Calculated properties

r2SCAN gives CrZr2NbN4 (I-4m2, No. 119) (spins alternating (001) planes) a total magnetic moment per atom of 0.0 μB per atom.

SCAN predicts that MgSiO3 post-perovskite (-3% biaxial strain in the (001) plane) has a median of the energy distribution of optical transitions of 15.06 eV, a strain energy per atom of 27.99 meV atom⁻¹ and an average in-plane stress (tensile positive) of -18.84 GPa.

HSE06 gives α-Mg2V2O7 (-3% uniaxial strain along [010]) a computed direct gap Eg,dir of 4.943 eV, a strain energy per atom of 4.762 meV atom⁻¹ and an axial stress under uniaxial loading (tensile positive) of -4.311 GPa.

HSE06 predicts that AgPdAu2In (P3m1) has a computed VBM–CBM gap of 0.0 eV.

r2SCAN gives ZrAu3 (Pmmn) a distance from Au to its farthest first-shell neighbor of 3.112 Å.

r2SCAN+D3(BJ) gives Te (P3121, No. 152) (+5.4% shear strain between [11-20] and [1-100]) a computed direct gap Eg,dir of 0.274 eV. Measurements on unstrained Te (P3221) find a band gap of 0.33 eV.

LDA predicts that Li2Ta2SeTe3 (P3m1, No. 156) has an electron band mass of 0.41 m₀.

LDA gives CaFeSb2O6 (R3, No. 146) (on the lattice of CaFeBi2O6) a total magnetic moment per atom of 0.4 μB per atom.

PBEsol gives C4H14Br2CoN2O6 (P21/c, No. 14) (on the lattice of C4H14Cl2CoN2O6) (remark: without LO-TO splitting) a highest optical phonon frequency at Γ of 3379 cm⁻¹.

r2SCAN gives MgHfPtZn (P42/mmc, No. 131) (+1.2% biaxial strain in the (001) plane) a unit-cell parameter a of 4.608 Å, a unit cell dimension c of 6.450 Å, a crystallographic density Dx of 11.23 g cm⁻³, a mean distance to the closest neighbouring atom of 2.812 Å, a shortest bond length from Zn to its first coordination sphere of 2.812 Å and a distance from Zn to its farthest first-shell neighbor of 2.812 Å.

PBEsol gives Sr2YRuO6 (P4/mmm, No. 123) a formation energy per atom of -2.3 eV/atom.

MACE-MPA-0 (machine-learned potential) predicts that CaZnSi (P-6m2) has a Voigt–Reuss–Hill shear modulus of 37.08 GPa, a modulus of elasticity (Hill average) of 90.48 GPa, a single-crystal elastic constant C11 of 137.2 GPa, a single-crystal elastic constant C12 of 34.84 GPa, a single-crystal elastic constant C13 of 27.86 GPa and a single-crystal elastic constant C33 of 63.74 GPa.

HSE06+D3(BJ) gives CF3I (Cmce) (at 1 GPa) a computed direct gap Eg,dir of 4.664 eV and a directional harmonic mean hole mass ⟨1/mh*⟩⁻¹ of 1.534 m₀.

LDA predicts that TiBrI2 (Ama2, No. 40) (+2% uniaxial strain along [010]) (remark: doubtful: the k-mesh, or the interpolation on it, may be too coarse) has a total magnetic moment per atom of 0.1 μB per atom.

PBEsol+D3(BJ) gives C6Al2Cl10N2S4 (P-1, No. 2) (at 2 GPa) a computed VBM–CBM gap of 0.8 eV.

PBEsol+D3 predicts that K2SiAs2 (Ibam) (remark: doubtful: it includes the strain energy of another functional's geometry) has a formation energy per atom of -0.4 eV/atom.

PET-MAD-S 1.6 (machine-learned potential) predicts that Mo3Al2C (P4132, No. 213) has a volume per atom of 13 Å3/atom.

vdW-DF3-opt1 predicts that Zn2InSb2 (I4/mmm, No. 139) (-2.4% biaxial strain in the (110) plane) has a D(E) averaged from about 0.2 eV below to about 0.2 eV above EF of 0.367 states/eV per atom, a strain energy per atom of 3.902 meV atom⁻¹ and an average in-plane stress (tensile positive) of -1.079 GPa.

PBEsol predicts that LaHfSbO6 (P312) has a compression modulus of 138 GPa.

PBEsol gives SrHOCl (P63mc, No. 186) (+0.75% biaxial strain in the (11-20) plane) an electron band mass of 0.40 m₀.

r2SCAN predicts that Ba3GeTe4 (P4/mmm) has a computed VBM–CBM gap of 1.2 eV.

r2SCAN gives antiperovskite Sr3SnO (+4.5% shear strain between [110] and [001]) a mean distance to the closest neighbouring atom of 2.779 Å, a shortest bond length from Sn to its first coordination sphere of 3.586 Å and a distance from Sn to its farthest first-shell neighbor of 3.702 Å.

SOGGA11 gives WCoNi2Si5 (Imm2, No. 44) a formation energy per atom of -0.2 eV/atom.

PBEsol predicts that Sr2HfSnO6 (P4/mmm, No. 123) has a formation energy per atom of -2.9 eV/atom.

PBEsol gives LiBSe2 (I-42d) (remark: without LO-TO splitting) a highest optical phonon frequency at Γ of 616 cm⁻¹.

r2SCAN gives Eu3SnZnTe5 (R3m) (at 0.5 GPa) a total magnetic moment per atom of 2.1 μB per atom.

LDA gives C16H11IO (P1) (remark: doubtful) an electron band mass of 4.96 m₀.

OFR2 gives Sc2AgZn (Pmma, No. 51) (+1.5% biaxial strain in the (001) plane) a D(E) averaged from about 0.2 eV below to about 0.2 eV above EF of 0.796 states/eV per atom.

SOGGA11 gives Sc4P3Bi (Pm-3m, No. 221) (on the lattice of Y4P3Bi) a compression modulus of 38 GPa.

SevenNet-0 (machine-learned potential) predicts that Mg3Hg4Se2Te5 (R3m, No. 160) has a volume per atom of 34 Å3/atom.

SCAN0 gives Hg2Cd4S3Se3 (P3m1, No. 156) (at 2 GPa) a computed direct gap Eg,dir of 1.800 eV.

SevenNet-l3i5 (machine-learned potential) gives Ba4CaTe5 (R-3m, No. 166) a volume per atom of 42 Å3/atom.